ZnInMoO4 (Imma) (at 600 K) was studied in r2SCAN+U, where its frequency below which heat is carried in 100 nm grains (50%) equals 74 cm-1 and its frequency below which heat is carried in 100 nm grains (90%) equals 180 cm-1.
ZnS2O7 (P-1) was studied in DFT (r2SCAN), where its electronic permittivity equals 2.47, its ionic permittivity equals 3.32, its refractive index equals 1.57, its birefringence equals 0.030, its reflectance below the gap equals 0.049 and its electronic polarisability equals 10.4 Å³ per formula unit.
Within r2SCAN+U, MnFeSi2O6 (C2/c) (at 300 K) is found to have a lattice thermal conductivity (a) of 3.4 W/(m K), a lattice thermal conductivity (b) of 3.6 W/(m K) and a lattice thermal conductivity (c) of 6.4 W/(m K).
L12 MnNi3 (Pm-3m) was studied in DFT (r2SCAN), where its zero point swelling equals 0.57 % of volume, its volume at 300 K equals 11.31 Å³/atom, its density at 300 K equals 8.48 g/cm³, its static bulk modulus equals 188 GPa, its bulk modulus at 0 K equals 184 GPa and its bulk modulus at 300 K equals 179 GPa. As measured, it has a volume of 11.60 Å³/atom (diffraction).
Within PBEsol + spin-orbit coupling, CaIrSn2 (Cmcm) is found to have a superconducting temperature at other mu star (0.10) of 0.10 K and a superconducting temperature at other mu star (0.16) of 0.00 K.
Within r2SCAN + spin-orbit coupling, conduction electrons in ordered Mg0.5Zn0.5Te0.5Se0.5 (R3m) is found to have a highest power factor over relaxation time (with a coefficient of at least 100 microvolt per K, 300 K) of 1.6 ×10¹⁰ W/(m K² s) and a highest power factor over relaxation time (with a coefficient of at least 100 microvolt per K, 600 K) of 17 ×10¹⁰ W/(m K² s).
Within DFT (r2SCAN), CaSc3(BO3)4 (R32) is found to have a mean on site force constant (Ca) of 64 N/m, a mean on site force constant (Sc) of 183 N/m, a mean on site force constant (B) of 556 N/m and a mean on site force constant (O) of 298 N/m.
Within HSE06 + spin-orbit coupling, electrons in BiGa2S4 (P4/nnc) is found to have a Seebeck coefficient at 300 K (doping 1e+18 per cm³) of -662 μV/K, a Seebeck coefficient at 300 K (doping 1e+19 per cm³) of -463 μV/K, a Seebeck coefficient at 300 K (doping 1e+20 per cm³) of -263 μV/K and a Seebeck coefficient at 300 K (doping 1e+21 per cm³) of -56 μV/K.
ZnTiTeO6 (P-31c) was studied in DFT (r2SCAN) (remark: without LO-TO splitting), where its highest zone-center phonon frequency equals 722 cm-1.
Holes in Ca2InNbO6 (P21/c) was studied in HSE06 + spin-orbit coupling, where its Seebeck coefficient at 900 K (doping 1e+18 per cm³) equals 886 μV/K, its Seebeck coefficient at 900 K (doping 1e+19 per cm³) equals 688 μV/K, its Seebeck coefficient at 900 K (doping 1e+20 per cm³) equals 490 μV/K and its Seebeck coefficient at 900 K (doping 1e+21 per cm³) equals 292 μV/K.
Within DFT (r2SCAN), Al5P3S3 (Pmm2) (remark: without LO-TO splitting) is found to have a highest zone-center phonon frequency of 526 cm-1.
Mg2NiTa2O8 (C2/c) (at 300 K) was studied in r2SCAN+U, where its median free path (heat carriers) equals 40 nm, its median speed (heat carriers) equals 2.8 km/s and its median lifetime (heat carriers) equals 14 ps.